First-principles data

At the r²SCAN+D3 level, Cd4GaSbTe4 (R3m) shows a ΔH_f of -0.43 eV atom⁻¹.
According to DFT-r2SCAN, V2SbI (P-6m2) has a volumetric mass density of 6.04 g/cm^3, an energy above the lowest-energy combination of other phases of 260 meV/atom and an atomization energy per atom of 3.52 eV atom⁻¹.
At the r²SCAN+U level, VO(AsO4) (vanadyl arsenate) (P4/n) (element: Li) shows an average lithium insertion voltage of 3.60 V and a Li intercalation capacity of 126 mAh/g.
At the r²SCAN+rVV10 level, CsClO3 (cesium chlorate) (R3m) shows a magnetic moment per atom of 0.00 μB per atom.
At the r²SCAN+D4 level, S2O3F4 (P1) shows a ΔH_f of -1.54 eV atom⁻¹.
At the DFT-r2SCAN level, LaRh2Te2 (I4/mmm) shows a ΔH_f of -0.78 eV atom⁻¹.
At the DFT-r2SCAN level, Gd2UO4Se (R-3m) shows a cell volume per atom of 16.4 Å³ per atom.
According to DFT-PBE, MnCs3O4 (I-42m) has a magnetic moment per atom of 0.00 μB per atom.
At the DFT-PBE level, PbCl3 (R-3) shows a magnetic moment per atom of 0.00 μB per atom.
At the DFT-PBE level, NaBiTi2O6 (sodium bismuth titanate) (R3) shows a cell volume per atom of 12.2 Å³ per atom.
At the DFT-r2SCAN level, NaPO3NH3 (P63) shows a magnetic moment per atom of 0.00 μB per atom.
At the DFT-r2SCAN level, NiLi3O3 (P42/mnm) shows a ΔH_f of -1.70 eV atom⁻¹.
At the DFT-PBE level, Cs2CdCl4 (cesium tetrachlorocadmate) (Fd-3m) shows a cell volume per atom of 40.8 Å³ per atom. As measured, Cs2CdCl4 (I4/mmm) has a volume of 33.36 Å³/atom (diffraction).
According to DFT-r2SCAN, EuSiO3 (Cmc21) has a cell volume per atom of 14.5 Å³ per atom.
At the r²SCAN with spin-orbit coupling in second variation level, OsCrSr2O6 (R-3) shows a r2SCAN m_orb at the site with the largest local moment of -0.023 μ_B.
According to DFT-r2SCAN, AgK2 (P6/mmm) has a cell volume per atom of 37.9 Å³ per atom.